Simulation summary

hexagonal WMoSe$_2$Te$_2$ (P$\bar{6}$m2) by DFT (LDA) -> V/N 21.7 Å³ per atom
BaSrTi2O6 (P4/mmm) by DFT-PBEsol -> V/N 12.2 Å³ per atom
Ti3TaNb4Ru8 (P4mm), +1% biaxial strain in the (100) plane by PET-OMat-S (machine-learned potential) -> V/N 15.7 Å³ per atom
monoclinic strontium sulphite (P2$_1$/m) by DFT (LDA) -> V/N 13.1 Å³ per atom
monoclinic InB$_2$N$_3$ (C2/m) by r2SCAN+rVV10 -> V/N 10.4 Å³ per atom
tetragonal Ni$_6$InAs (P4/mmm) by MACE-MPA-0 (machine-learned potential) -> V/N 12.3 Å³ per atom
tetragonal AuBi$_3$ (P4/mmm) by DFT-PBEsol -> V/N 30.1 Å³ per atom
monoclinic Sc$_3$InAlN$_5$ (Cm) by PET-OMAD-S+D3(BJ) (machine-learned potential) -> V/N 10.6 Å³ per atom
monoclinic Pt$_3$NiGeSi$_3$ (Pm), [100] axis strained uniaxially by +1% by DFT-PBEsol -> V/N 14.5 Å³ per atom
Nb2WMo (Pmm2), at 8 GPa by PET-MAD-S 1.6 (machine-learned potential) -> V/N 16.1 Å³ per atom
orthorhombic tridymite (silicon(IV) oxide) (C222$_1$) by DFT-PBEsol -> V/N 15.4 Å³ per atom; vs measured: volume 15.08 Å³/atom (diffraction)
trigonal Al$_3$PAs$_2$ (P3m1) by PET-MAD-S 1.6 (machine-learned potential) -> V/N 22.1 Å³ per atom
orthorhombic IrAgCuIn (Pmmm), -0.75% (001) biaxial strain by vdW-DF-C09 -> V/N 15.5 Å³ per atom
orthorhombic ordered Mo$_{0.75}$W$_{0.25}$Si$_2$ (Immm), +0.5% (010) biaxial strain by CHGNet 0.3.0 (machine-learned potential) -> V/N 13.7 Å³ per atom
rhombohedral YSc$_2$Al$_2$N$_5$ (R$\bar{3}$m) by PET-MAD-S 1.6 (machine-learned potential) -> V/N 10.7 Å³ per atom
orthorhombic cesium triiodogermanate (Pnma) by DFT (LDA) -> V/N 37.8 Å³ per atom; vs measured: CsGeI3 (R3m): volume 42.79 Å³/atom (293 K, diffraction)
Fe2NiPtB4 (#6) by SevenNet-l3i5 (machine-learned potential) -> V/N 9.0 Å³ per atom
orthorhombic AlB$_5$N$_6$ (Amm2), under an applied pressure of 4.5 GPa by GFN1-xTB (tight binding) -> V/N 8.9 Å³ per atom
orthorhombic TiTa (Cmmm) by DFT-PBE -> V/N 17.7 Å³ per atom
InGa2AlO6 (R3) by SevenNet-0 (machine-learned potential) -> V/N 10.5 Å³ per atom
hexagonal WAl$_5$ (P6$_3$22), [0001] axis strained uniaxially by +0.8% by PET-MAD-S 1.6 (machine-learned potential) -> V/N 15.1 Å³ per atom
rhombohedral ordered Ge$_{0.5}$Sn$_{2.5}$C (R3m) by DFT-PBE -> V/N 23.1 Å³ per atom
SnGe (Cm), +1% biaxial strain in the (001) plane by PET-OMat-S (machine-learned potential) -> V/N 24.1 Å³ per atom
α-anhydrous magnesium sulfate, [010] axis strained uniaxially by -2.25% by DFT-r2SCAN -> V/N 10.8 Å³ per atom; vs measured: unstrained MgSO4 (Cmcm): volume 10.96 Å³/atom (4 K, diffraction)